With DFT-PBEsol, we obtain for SnSi4Ge2C in Cm (-4.5% biaxial strain in the (001) plane) a volume of 18 Å³/atom. With DFT-r2SCAN, we obtain for Ba2BiNbO6 in R-3 a volume of 16 Å³/atom. With r2SCAN+SOC, we obtain for MgPtCu2 in P4/mmm a volume of 14 Å³/atom. With DFT-r2SCAN, we obtain for Sn3PbS3Se in Pmmm a volume of 26 Å³/atom. With DFT-PBEsol, we obtain for ordered Al0.25Ga0.75N in I-42m a volume of 11 Å³/atom. Calculations on ZrSe2 in R-3m with optB88-vdW yield a volume of 27 Å³/atom. Calculations on Pb5S2Se2Te in R3m with PET-OMat-S (machine-learned potential) yield a volume of 30 Å³/atom. With SG4, we obtain for TaPTe in C2/m a volume of 19 Å³/atom. Calculations on GaBP2 in P-4m2 with DFT-r2SCAN yield a volume of 16 Å³/atom. With PET-OMat-S (machine-learned potential), we obtain for TaNiSb in P63/mmc a volume of 17 Å³/atom. With DFT (LDA), we obtain for ZnHg3Se2Te2 in Cmm2 a volume of 29 Å³/atom. Calculations on PbCdSn2TeSe3 in Pmmm with DFT (LDA) yield a volume of 26 Å³/atom. With DFT (LDA), we obtain for NbTi2C2 in R-3m a volume of 12 Å³/atom. With SG4, we obtain for HgZn2S2Te in P3m1 a volume of 24 Å³/atom. With DFT-r2SCAN, we obtain for Ag2MnSbS4 in I-42m a volume of 24 Å³/atom. With DFT-PBEsol, we obtain for PdNiGa in P4/nmm a volume of 13 Å³/atom. With HISS, we obtain for GeS2 in I-42d a volume of 24 Å³/atom. As measured, it has a volume of 22.88 Å³/atom (diffraction). Calculations on Ti4Cr in I4/m with DFT-r2SCAN yield a volume of 16 Å³/atom. With optB88-vdW, we obtain for CrWSi4 in F222 a volume of 13 Å³/atom. Calculations on BeZn2Se3 in P3m1 with PET-OMat-S (machine-learned potential) yield a volume of 22 Å³/atom. With optB88-vdW, we obtain for CdZn2S2Se in Imm2 a volume of 23 Å³/atom. With DFT-r2SCAN, we obtain for HfW in Fd-3m a volume of 18 Å³/atom. Calculations on PbCdSe2 in Pmc21 with DFT-r2SCAN yield a volume of 33 Å³/atom. With HSE12s, we obtain for Pd2AuAl3 in P4/mmm a volume of 15 Å³/atom. Calculations on ScAsO4 in P2/c with DFT-r2SCAN yield a volume of 10 Å³/atom. With MS-PBEl, we obtain for InGa2Al3Sb6 in Pmm2 a volume of 31 Å³/atom. With DFT-HSE06, we obtain for B19 WIr ((001) in-plane biaxial strain of -0.8%) a volume of 15 Å³/atom. When unstrained WIr (Pmma) is measured, the volume is 14.78 Å³/atom (diffraction). With r2SCAN+D3(BJ)-ATM, we obtain for Sr2BiBr in R-3m a volume of 37 Å³/atom. With DFT-PBEsol, we obtain for BaNbB4 in Cmmm a volume of 12 Å³/atom. Calculations on cubic HgTe in F-43m with r2SCAN+D3(BJ)+SOC yield a volume of 34 Å³/atom. In experiments on HgTe (F-43m), the volume is 33.70 Å³/atom (diffraction). With WC, we obtain for K2S in Fm-3m a volume of 33 Å³/atom. In the lab, it shows a volume of 33.65 Å³/atom (diffraction). With DFT-HSE06, we obtain for Ta5Pt in Cmmm a volume of 17 Å³/atom.